Crystal, Symmetry, Theory, Compression modulus [GPa], experimental value
AuCoNi2Sn4, P2/m, PET-OMat-S (machine-learned potential), 102, -
Mg4ZrGeO8, I-4, DFT (PBEsol), 96, -
MgY2GeSb, Pmc2_1, PET-MAD-S 1.6 (machine-learned potential), 47, -
YScF6, Fm-3m, PET-MAD-S 1.6 (machine-learned potential), 86, -
rock-salt ScN, Fm-3m, DFT (PBEsol), 214, "bulk modulus 221 GPa (powder, synchrotron XRD in a diamond anvil cell to 53.9 GPa)"
Th2Al, I4/mcm, DFT (PBEsol), 73, -
PbCdTe2, R-3m, DFT (PBE), 43, -
In4GaSb5, R3m, PET-OMAD-S (machine-learned potential), 42, -
Sc2Hf2CuAg3, I4mm, DFT (PBEsol), 107, -
Sn3Si5, P-43m, DFT (PBE), 62, -
Cs4SnPbCl12, P4/mmm, PET-OMAD-S (machine-learned potential), 10, -
MgPb4SnSe6, P2/m, PET-OMAD-S (machine-learned potential), 51, -